Calculated properties

ordered Mg<sub>0.2</sub>Zn<sub>0.8</sub>O (#12), -1.5% equibiaxial strain in (001)
functional: r²SCAN
remark: without LO-TO splitting
highest Γ-point phonon frequency: 535 cm^-1

perovskite lanthanum vanadite (#62)
functional: r²SCAN+rVV10
largest local magnetic moment (spin contribution): 1.804 Bohr magnetons
observed: ordered moment = 1.2 μB (for V)

Sb<sub>2</sub>FeGaO<sub>6</sub> (#146)
functional: PBEsol+U
calculated energy band gap: 1.82 eV

InBPAs (#25)
functional: GGA-PBEsol
ΔE<sub>f</sub>: 0.13 eV per atom

SnGeSe2, sheet, +3.2% uniaxial strain in its plane, at right angles to a shortest lattice vector
functional: GGA-PBEsol
remark: without LO-TO splitting
highest Γ-point phonon frequency: 224 cm^-1

CoCuSn<sub>2</sub> (#187), -1% uniaxial strain parallel to [11-20]
functional: LDA
volume: 16.8 Å^3/atom

RuCo<sub>3</sub>Ni (#160)
functional: r²SCAN+rVV10
net magnetic moment μ: 1.32 μB/atom

BaCu<sub>2</sub>O<sub>2</sub> (#141), -3% equibiaxial strain in (100)
functional: PW91
electron effective mass m*: 0.34 m_0

NiCu (#221)
functional: MACE-MPA-0 (machine-learned potential)
total energy with respect to the CuPt structure type: 75.82 meV atom⁻¹

yttrium oxide (Y<sub>2</sub>O<sub>3</sub>) (#167)
functional: GGA-PBE
electron effective mass m*: 0.50 m_0

BaNCTeCl (#11), +2.4% equibiaxial strain in (100)
functional: mBJ
remark: doubtful
direction-averaged hole mass m<sub>h</sub> (harmonic mean): 2.165 m_0

PdAu<sub>3</sub> (#139), -0.75% uniaxial strain parallel to [001]
functional: EAM (force field)
volume: 16.4 Å^3/atom

cubic sodium tungstate
functional: GGA-PBE
volume: 14.1 Å^3/atom
observed: volume = 13.59 Å³/atom (298 K, diffraction)

Si3CGe2 (I-4m2)
functional: GGA-PBE
lattice parameter a: 3.655 Å
lattice constant c: 15.81 Å
density: 3.798 g/cm³
mean NN distance: 2.213 Å

MoSSe (P3m1)
functional: PBE+D3(BJ)
volume: 18.5 Å^3/atom

InAl<sub>2</sub>Sb<sub>3</sub> (#156)
functional: PET-MAD-S 1.6 (machine-learned potential)
compression modulus: 48 GPa

tetragonal barium titanate (#99), -1% uniaxial strain parallel to [001]
functional: GW (G0W0 from LDA)
calculated min. direct gap: 3.909 eV
observed: unstrained BaTiO3 (tetragonal, P4mm): smallest direct gap = 3.13 eV (single crystal, 298 K, from k^2 extrapolation, optical absorption edge)

ZrNb<sub>2</sub>N<sub>3</sub> (#12)
functional: r²SCAN
N(E) within ~0.4 eV of E<sub>F</sub>: 0.314 states/eV per atom

WMoGe<sub>2</sub>Si<sub>2</sub> (#38), +1% equibiaxial strain in (001)
functional: r²SCAN
remark: doubtful
N(E) within ~0.2 eV of E<sub>F</sub>: 0.100 states/eV per atom

In<sub>2</sub>BAsSb<sub>2</sub> (#156)
functional: GGA-PBE
remark: doubtful
elastic modulus C<sub>11</sub>: 56.45 GPa
elastic modulus C<sub>12</sub>: 50.95 GPa
elastic modulus C<sub>13</sub>: 31.16 GPa
elastic modulus C<sub>33</sub>: 106.5 GPa
elastic modulus C<sub>44</sub>: 21.25 GPa
arithmetic mean of the Voigt and Reuss shear moduli: 13.87 GPa

Sn2GeSi (P-4m2), +1% uniaxial strain along [110]
functional: r²SCAN
average lateral strain: -0.287 %

ordered In<sub>1.5</sub>Al<sub>0.5</sub>O<sub>3</sub> (#146), -1.6% equibiaxial strain in (0001)
functional: LDA
calculated min. direct gap: 2.122 eV

carbon dioxide (CO<sub>2</sub>) (#15)
functional: GGA-PBEsol
volume: 7.7 Å^3/atom
observed: CO2 (Pa-3): volume = 14.82 Å³/atom (150 K, diffraction)

Cd3HgTe4 (Pm), +3% uniaxial strain along [010]
functional: GGA-PBE
longest center-to-vertex distance in the Cd coordination polyhedron: 2.881 Å
average lateral strain: -1.004 %

Ni<sub>9</sub>GaAl<sub>2</sub> (#123), +3% uniaxial strain parallel to [100]
functional: GGA-PBE
remark: doubtful
N(E) within ~0.4 eV of E<sub>F</sub>: 0.844 states/eV per atom
spin polarization around the Fermi energy: -30.42 %

Pt<sub>3</sub>Au (#221)
functional: r²SCAN
N(E) within ~0.2 eV of E<sub>F</sub>: 0.982 states/eV per atom

CsRbPt<sub>3</sub>S<sub>4</sub> (#63)
functional: MACE-MPA-0+D3(BJ) (machine-learned potential)
compression modulus: 38 GPa

Ti2MoN3 (Immm), at 8 GPa
functional: GGA-PBE
volume: 9.5 Å^3/atom

WMoRuO<sub>9</sub> (#99)
functional: GGA-PBE
N(E) within ~0.4 eV of E<sub>F</sub>: 0.301 states/eV per atom

GePb<sub>3</sub> (#115), at 3 gigapascals
functional: SCAN
N(E) within ~0.2 eV of E<sub>F</sub>: 0.231 states/eV per atom

PdAu<sub>3</sub>Sn (#156), -0.75% equibiaxial strain in (0001)
functional: GGA-PBE
volume: 20.2 Å^3/atom

cubic gallium nitride, +2.25% uniaxial strain parallel to [001]
functional: PBE0@PBE
calculated min. direct gap: 3.281 eV
observed: unstrained GaN (cubic, F-43m): band gap = 3.3 eV